Computed values

According to optB86b-vdW, neutral Vac_Ge (next to 4 Ge) in trigonal CGe4Sn (P3m1) (24-atom supercell) has an average DOS within approximately ±0.4 eV of the Fermi level of 0.320 states/eV per atom.
At the DFT (PBE) level, cubic CN3Zr4 (Pm-3m) shows an E_f of -1.6 eV/atom.
According to optB88-vdW, the (10-10) surface of L11 NiCu (R-3m) (5.0 Å film) has an average DOS within approximately ±0.2 eV of the Fermi level of 1.314 states/eV per atom.
According to EAM (force field), trigonal AgAlCu (P3m1) has a lowest optical-branch frequency at the BZ center (negative for an imaginary mode) of 77.65 cm^-1.
At the HSE06@PBE level, a sheet of rhombohedral B2CSe (R3m) (2-layer stack) shows a calculated direct band gap of 3.568 eV.
At the DFT (PBE) level, neutral Vac_Cd (site 5 of 5) in rhombohedral ordered CdS0.6Se0.4 (R3m) (relative to the pure elements, supercell of 30 atoms) shows a formation energy E_f of 3.8 eV.
At the DFT (PBEsol) level, the (11-20) facet of hexagonal HfN2V (P-6m2) (film 8.9 angstroms in thickness) shows an average nearest-neighbor distance of 2.002 Å, a geometric slab thickness excluding atomic radii of 7.321 Å and a shortest interatomic distance d_min of 1.962 Å.
According to DFT-LDA, a sheet of trigonal O2Sn (P-3m1) (1 ML) has a calculated energy gap of 2.5 eV. Measurements on bulk O2Sn (tetragonal, P42/mnm) find a band gap of 3.6 eV.
According to DFT (PBE), the (110) surface of anatase-type ZrO2 (I41/amd) (4.3 Å film) has a calculated energy gap of 2.7 eV. Experiment gives bulk ZrO2 (P21/c) a band gap of 5.5 eV.
At the DFT (PBEsol) level, trigonal CGe2Si2Sn (P3m1) shows a lowest optical-branch frequency at the BZ center (negative for an imaginary mode) of 64.24 cm^-1.
According to PBE+D3, a sheet of monoclinic BiCl4Li (C2/m) (3-layer stack) has an ionisation energy of 7.2 eV.
According to DFT-LDA, α-Cl3Mo (C2/m) has a max. atomic spin moment ms of 1.162 μ_B.
According to DFT (r2SCAN), the (11-20) facet of trigonal GeS6SrTe (P312) (film 12.7 angstroms in thickness) (remark: doubtful: the cells may differ in a second way, such as a distortion that only some of them made, so their differences needn't come from the stated change) has a calculated energy gap of 1.9 eV.
According to DFT (r2SCAN), monoclinic CdCuMgO4Zn (Pm) has an average DOS within approximately ±0.4 eV of the Fermi level of 0.252 states/eV per atom, a spin polarisation in the vicinity of the Fermi level of -90.71 % and a max. atomic spin moment ms of 0.630 μ_B.
At the DFT (PBE) level, the (100) surface of Ga3NAs2 (Imm2) (3.8 Å film) shows an average nearest-neighbor distance of 2.067 Å, a geometric slab thickness excluding atomic radii of 2.928 Å and a shortest interatomic distance d_min of 1.874 Å.
According to MACE-MPA-0+D3(BJ) (machine-learned potential), C_N (next to 2 Al and 4 Ga) in tetragonal Al2GaN3 (I4/mmm) (on 1 of 15 sublattice sites) has a ΔE_sub of 2.8 eV.
At the SevenNet-0 (machine-learned potential) level, orthorhombic ordered Mg0.8Cd0.2O (Immm) (remark: without LO-TO splitting) shows a top zone-centre optical mode of 583 cm^-1.
According to WC, the (001) facet of Ag (film 6.1 angstroms in thickness) (remark: doubtful: it includes the strain energy of another functional's geometry) has a surface energy per unit area of 1.1 J/m2. In the lab, Ag (Fm-3m) shows a mean surface energy of 1.086 J/m².
According to DFT (PBEsol), the (100) facet of orthorhombic NiPtSi2 (Pmn2_1) (film 3.5 angstroms in thickness) (remark: doubtful) has an electron work function of 4.5 eV.
According to DFT (PBEsol), neutral Vac_Mg (6-fold site) in monoclinic Mg2O6SiTi (Cm) (30-atom supercell) has a total magnetic moment per cell of 0.000 μ_B and a max. atomic spin moment ms of 0.000 μ_B.
At the HSE06+D3(BJ) level, the (010) facet of monoclinic ordered GaAs0.25Sb0.75 (Cm) (film 6.4 angstroms in thickness) shows an ionisation energy of 5.1 eV.
According to PBE0@PBE, the (111) surface of Cs2TeI6 (Fm-3m) (13.4 Å film) has an E_vac − E_CBM of 3.8 eV.
At the DFT-LDA level, MoNbS2Se2 (P-6m2) shows an average DOS within approximately ±0.4 eV of the Fermi level of 0.418 states/eV per atom.
According to PET-OMAD-S (machine-learned potential), the (11-20) facet of rhombohedral As2MgSn (R3m) (film 8.7 angstroms in thickness) has a surface energy per unit area of 0.5 J/m2.
According to MACE-MPA-0 (machine-learned potential), Bi_Se in tiemannite (HgSe) (on 1 of 16 sublattice sites) has a ΔE_sub of 1.1 eV.
According to HSE03, a sheet of orthorhombic BrCrS (Pmmn) (2-layer stack) has an E_vac − E_CBM of 5.1 eV.
According to DFT-LDA, Bi_Mo in 2H-MoTe2 (P6_3/mmc) (on 1 of 8 sublattice sites) has a ΔE_sub of 3.1 eV.
According to DFT (r2SCAN), tetragonal ordered Zn0.5Cd0.5O (P-4m2) has a bulk modulus B of 127 GPa.
At the mBJ level, orthorhombic AlLaO6Y2 (Cmc2_1) shows a directional harmonic mean hole mass ⟨1/mh*⟩⁻¹ of 2.342 mₑ.
According to DFT (PBEsol), the (100) surface of Mg3H2Cl4 (I4/mmm) (14.6 Å film) has a calculated direct band gap of 3.951 eV.
At the DFT (PBEsol) level, Sn4As3P (Pm-3m) (remark: doubtful) shows an average DOS within approximately ±0.4 eV of the Fermi level of 0.351 states/eV per atom.
According to DFT (r2SCAN), Cu_Zn in cubic As3Li4PZn4 (P-43m) (on 1 of 8 sublattice sites) has a cell length a of 5.830 Å, an avg. dopant–NN distance (4 neighbors) of 2.496 Å and a change in average atomic volume of -1.347 %.